DFT results

According to r2SCAN+U+rVV10, Li2Ni6O7 [R-3m] has a formation energy per atom of -1.38 eV atom⁻¹.
According to r2SCAN, CuO₂Sr [Cmcm] has a formation energy per atom of -1.94 eV atom⁻¹.
According to r2SCAN+rVV10, Bi₄CsTi₃ [R-3m] has a formation energy per atom of -0.39 eV atom⁻¹.
According to PBEsol, antiperovskite La3AlN [Pm-3m] has a formation energy per atom of -0.79 eV atom⁻¹.
At the r2SCAN+U+rVV10 level, CFeO₆SeTl [P1] shows a formation energy per atom of -1.29 eV atom⁻¹.
At the HSE06 level, O₅SiSnZn [P2₁/m] shows a formation energy per atom of -2.07 eV atom⁻¹.
At the r2SCAN level, orthorhombic CaGeO₃ perovskite shows a formation energy per atom of -2.47 eV atom⁻¹. In the lab, CaGeO3 (P-1) shows a formation enthalpy of -1280 kJ/mol (298 K, thermochemical tables).
At the r2SCAN level, Lu₂O₄S₅ThZn₄ [I-4m2] shows a formation energy per atom of -2.31 eV atom⁻¹.
According to r2SCAN, Hf₃Hg₂N₅PbSc₃ [P3m1] (without spin polarization) has a formation energy per atom of -1.51 eV atom⁻¹.
At the r2SCAN+rVV10 level, ordered Cd₀.₅Zn₀.₅In₂Se₄ [F-43m] shows a formation energy per atom of -0.70 eV atom⁻¹.
According to HSE06, Ag₂CuS₄Ta [P-42m] has a formation energy per atom of -0.67 eV atom⁻¹.
According to r2SCAN, CrGa₂S₄ [I-4] has a formation energy per atom of -0.78 eV atom⁻¹.